At the GGA-PBEsol level, FeCo7 [Fm-3m] (-1% biaxial strain in the (001) plane) shows a net magnetization of 1.71 μB/atom.
At the r2SCAN+D3(BJ) level, ordered W0.25Mo0.75STe [#187] ([11-20], [1-100] shear strain component = +1.5%) shows an average nearest-neighbor distance of 2.560 angstrom, a minimum distance from Mo to its nearest neighbors of 2.434 angstrom and a maximum distance from Mo to its first-shell neighbors of 2.694 angstrom.
According to optPBE-vdW, ordered In0.2Ga0.4Al0.4P [#20] (remark: doubtful: it includes the strain energy of another functional's geometry) has an E_f of -0.49 eV atom⁻¹.
According to GW (G₀W₀@r2SCAN), ordered ZnSe0.2Te0.8 [#82] has a theoretical E_g of 2.37 eV.
At the r2SCAN meta-GGA level, ordered Zr0.5Ti0.5Si [#25] (at a pressure of 6 GPa) shows a lattice constant a of 3.714 angstrom, a b of 7.539 angstrom, a cell length c of 8.970 angstrom, a density of 5.165 g/cc, an average nearest-neighbor distance of 2.633 angstrom and a minimum distance from Ti to its nearest neighbors of 2.575 angstrom.
At the DFT-LDA level, NiBa4P [#10] (at the lattice parameters of Ba4PtP) shows a density of electronic states g(E) within roughly 0.2 eV on either side of the Fermi level of 0.567 states/eV per atom.
At the HSE12 level, CuCaO2 [#65] (at a pressure of 4 GPa) (remark: doubtful) shows a theoretical minimum direct band gap of 0.549 eV.
According to DFT-LDA, Au3AgNi2Cr2 [#69] has a density of electronic states g(E) within roughly 0.2 eV on either side of the Fermi level of 0.759 states/eV per atom, a spin polarization P close to the Fermi level of 75.15 % and a maximum atom-resolved spin moment of 3.386 μ_B.
According to PET-MAD-S 1.6 (machine-learned potential), AgLuCa2Te4 [#10] has a G_VRH of 21.68 GPa, a VRH Young's modulus of 56.39 GPa, a Poisson's ratio (Hill) of 0.301, a polycrystalline longitudinal elastic wave velocity v_l of 3.552 km s⁻¹, a polycrystalline transverse sound velocity of 1.897 km s⁻¹ and an elastic Debye temperature θ_D of 202.8 K.
According to r2SCAN meta-GGA, SnIn2GeP4 [Fmm2] (-3% biaxial strain in the (001) plane) has a lattice constant a of 7.723 angstrom, a b of 9.111 angstrom, a cell length c of 10.75 angstrom, a density of 4.783 g/cc, an average nearest-neighbor distance of 2.410 angstrom and a minimum distance from Ge to its nearest neighbors of 2.297 angstrom.
At the r2SCAN+D3(BJ) level, TiOCl [Pmmn] (-0.75% uniaxial strain along [010]) (remark: doubtful: the average over energy may be far from the value at the Fermi level itself, and can even change the other way) shows a density of electronic states g(E) within roughly 0.2 eV on either side of the Fermi level of 0.509 states/eV per atom.
According to PET-OMat-S (machine-learned potential), ordered GeS0.8Se0.2 [#87] (remark: without LO-TO splitting) has a maximum zone-center phonon frequency (no LO-TO splitting) of 202 1/cm.
At the PET-OMat-S+D3(BJ) (machine-learned potential) level, ordered GaTe0.5Se0.5 [#186] shows a volume of 27.2 Å^3/atom.
According to HSE06 hybrid DFT, spinel Ga2ZnO4 [#227] (ε_[001] = +0.8%, uniaxial) (remark: doubtful) has a directional harmonic mean hole mass ⟨1/m_h*⟩⁻¹ of 1.484 m_0.
At the PBEsol+DMFT level, Al4SnCo7 [#164] shows a maximum long-time d-shell magnetic moment in the paramagnetic phase of 0.788 μ_B, a largest instantaneous d-electron local moment of 1.537 μ_B and a QP mass enhancement of 2.245.
According to r2SCAN meta-GGA, PbLi2GeS3Se [#35] (Cm site ordering, fraction of unlike pairs = 44%) has a volume of 21.8 Å^3/atom.
According to HSE06 hybrid DFT, TiNb2Ru4Al [R-3m] (R-3m order with 100% unlike pairs) has a density of electronic states g(E) within roughly 0.4 eV on either side of the Fermi level of 0.288 states/eV per atom.
At the HSE06 hybrid DFT level, TiNi6Ga [P4/mmm] (on the lattice of CoNi6Ga) shows a theoretical E_g of 0.00 eV.
At the PET-OMat-S (machine-learned potential) level, Sn3Ge3Se5Te [P4mm] shows a volume of 26.6 Å^3/atom.
At the GGA-PBEsol level, PtRh6Mg [#12] shows a density of 12.39 g/cc, an average nearest-neighbor distance of 2.684 angstrom, a lattice constant a of 8.530 angstrom, a b of 3.840 angstrom, a cell length c of 7.682 angstrom and an angle between the a and c axes of the conventional cell of 116.9 °.
According to rVV10, SnF4 [#15] (remark: doubtful) has a directional harmonic mean hole mass ⟨1/m_h*⟩⁻¹ of 3.000 m_0.
At the GGA-PBEsol level, D019 Co3W ((10-10) in-plane biaxial strain of +0.8%) shows a net magnetization of 0.20 μB/atom.
According to GGA-PBEsol, MnF3 [C2/c] (spins up-down-up-down) has a theoretical E_g of 0.00 eV.
According to GGA-PBEsol, Au2ScO4 [#88] has a volume of 11.7 Å^3/atom.
According to GGA-PBEsol, Ni3CoFe [#160] (at a pressure of 16 GPa) has a net magnetization of 1.14 μB/atom.
According to AM05, MnAl [Imma] (no spin) (remark: doubtful: it includes the strain energy of another functional's geometry) has an energy relative to the FM-initialized state of 111.2 meV per Mn atom.
According to r2SCAN meta-GGA, Li4OBr2 [I4/mmm] (remark: doubtful) has a directional harmonic mean hole mass ⟨1/m_h*⟩⁻¹ of 2.477 m_0.
According to HISS, Cr5B3 [#140] ((001) in-plane biaxial strain of -1.5%) has a volume of 8.5 Å^3/atom. In experiments on unstrained Cr5B3 (I4/mcm), the volume is 9.18 Å³/atom (diffraction).
According to GGA-PBEsol, VTlBa2O6 [#148] (at the lattice parameters of Ba2TlNbO6) has an elastic modulus C33 of 167.2 GPa, an elastic modulus C44 of 36.04 GPa, a Poisson's ratio (Hill) of 0.348, a polycrystalline longitudinal elastic wave velocity v_l of 4.452 km s⁻¹, a polycrystalline transverse sound velocity of 2.150 km s⁻¹ and an elastic Debye temperature θ_D of 293.6 K.
According to HSE06 hybrid DFT, LaGeBi2 [P4/mmm] has a volume of 27.9 Å^3/atom.
According to r2SCAN meta-GGA, ZnAg2SiSe2Te2 [#5] (ε_[100] = +2%, uniaxial) (remark: doubtful) has a directional harmonic mean hole mass ⟨1/m_h*⟩⁻¹ of 0.734 m_0.
At the GGA-PBEsol level, CdLiLaAs2 [#156] shows a compression modulus of 62 GPa.